According to r²SCAN, FeCoNi₂Al₄ (P4/mmm, No. 123) has a volume of 11.9 Å³/atom. At the r2SCAN+rVV10 level, Ag₂NiCl₆ (C2/m, No. 12) shows a magnetic moment of 0.00 μB/atom. At the HSE06 level, CsClO4 (P-3m1) shows a calculated least direct gap of 7.43 eV. According to r²SCAN, RaBaFeWO₆ (I4̄m2, No. 119) has a formation energy of -2.61 eV/atom. At the r²SCAN level, Ta₂V₃P (P6₃/mmc, No. 194) shows a magnetic moment of 0.00 μB/atom. According to r2SCAN+rVV10, BaMnOS (Cmcm) has a magnetic moment of 0.00 μB/atom. According to r2SCAN+rVV10, half-Heusler ScNiBi (F-43m) has a magnetic moment of 0.00 μB/atom. According to r²SCAN, lithium gallium hydride (Cmcm, No. 63) has a mass that the first step gives off as H2 of 4.10 %. According to HSE06, K₂SrCr₂O₈ (R3̄m, No. 166) has a calculated least direct gap of 4.46 eV. According to r²SCAN, NbMo₂CoB₃ (Cmcm, No. 63) has a bulk modulus of 302 GPa. According to HSE06, Sr₂YPO₆ (Fm3̄m, No. 225) has a calculated band gap of 6.31 eV. At the r2SCAN+D4 level, phosphoryl fluoride (Pnma, No. 62) shows a magnetic moment of 0.00 μB/atom. According to the Hubbard-I limit (on PBEsol, with multiplets scaled to measurement), Ba₂YbCl₆ (P3̄m1, No. 164) has a f ion's valence in the Hubbard-I limit of 2. At the PBE level, Cr₂BPS₆ (R3, No. 146) shows a magnetic moment of 0.00 μB/atom. At the HSE06 level, mercury telluride (I4̄3d, No. 220) shows a calculated band gap of 0.00 eV. In experiments on HgTe (F-43m), the band gap is 0.0 eV (300 K). According to HSE06, W₃N₅H₃ (R3m, No. 160) has a density of 10.23 g/cm³. At the r2SCAN+rVV10 level, Hg₃AsS₄Cl (R3m, No. 160) shows a formation energy of -0.29 eV/atom. At the PBE level, LiSc₂Ag (Fm3̄m, No. 225) shows a magnetic moment of 0.00 μB/atom. According to r2SCAN+rVV10, Cs₂Hg₃Te₄ (P4₂/mbc, No. 135) has a density of 6.41 g/cm³, an energy above competing phases of 39 meV/atom and a cohesive energy of 2.11 eV/atom. According to r²SCAN, TiMnRuSb (F4̄3m, No. 216) has a volume of 14.5 Å³/atom. At the an optimally tuned hybrid with spin-orbit coupling level, Cs₃AgI₄ (I4̄3m, No. 217) shows a calculated band gap of 5.25 eV. According to r2SCANh, Mg₂ZnBe₂Se₅ (P1, No. 1) has a formation energy of -1.14 eV/atom. At the r²SCAN level, orthorhombic dicalcium germanide shows a volume of 27.7 Å³/atom. Experiment gives Ca2Ge (P63mc) a volume of 31.39 Å³/atom (diffraction). At the r2SCAN+D4 level, Ti₂RhIrBi₂ (I4̄2d, No. 122) shows a volume of 20.2 Å³/atom.